Experimentally, GaN (P63mc) has a formation enthalpy of -130 kJ/mol (a quantity whose measured values have been debated). Within RPA@r2SCAN, zinc-blende GaN (F-43m) is found to have an E_f of -0.6 eV/atom.
Sr2CaIn3Bi6 (C2/m) was studied in HISS+SOC, where its DOS near EF (about ±0.4 eV) equals 0.413 states/eV per atom.
Experiment gives SiC (4H, P63mc) at ambient pressure a band gap of 3.26 eV (indirect). Within GFN1-xTB (tight binding), 4H-SiC (at 7.5 gigapascals) is found to have a calculated band gap Eg of 2.4 eV.
Within PET-OMat-S (machine-learned potential), Sn2GePb5 (Pm) (+4.5% biaxial strain in (001), no Poisson relaxation) is found to have a lowest zone-centre optic mode frequency (negative when imaginary) of 15.98 cm-1.
AlGeP (R3m) was studied in RS-DDH, where its calculated lowest direct band-gap energy E_dir equals 1.611 eV.
Ti3Nb3Ir2 (R32) was studied in DFT (PBEsol), where its volume per atom equals 16 Å^3/atom.
Within PET-OMat-S (machine-learned potential), Y2Ir3Ga (R-3m) is found to have a bulk elastic modulus of 161 GPa.
CuSn2GaO4 (C2/m) was studied in hybrid DFT (HSE06), where its E_f equals -1.2 eV/atom.
GaAlN2 (Pmmn) was studied in DFT (r2SCAN), where its cell parameter a equals 2.922 Å, its unit-cell edge length b equals 4.128 Å, its cell parameter along the c axis equals 5.855 Å, its ρ equals 5.865 g/cc, its mean NN distance equals 2.037 Å and its shortest N nearest-neighbour distance equals 2.019 Å.
BaCo2GeP (I4mm) was studied in OFR2, where its calculated band gap Eg equals 0.0 eV.
Within DFT (PBEsol), ordered Mg0.25Zn0.75Se (P-43m) is found to have a lowest zone-centre optic mode frequency (negative when imaginary) of 65.41 cm-1, an average high-frequency dielectric constant of 6.726, a static refractive index n(0) averaged over directions of 2.594 and an optical birefringence (extraordinary minus ordinary) of 0.000.
VPSe (Immm) (lattice parameters set to NbPSe values) was studied in PBEsol+DMFT, where its highest long-lived on-site d-electron moment in the paramagnetic (PM) phase equals 0.426 Bohr magnetons, its maximum short-time (τ = 0) d-shell moment equals 1.899 Bohr magnetons and its quasiparticle mass enhancement factor m*/mb equals 1.372.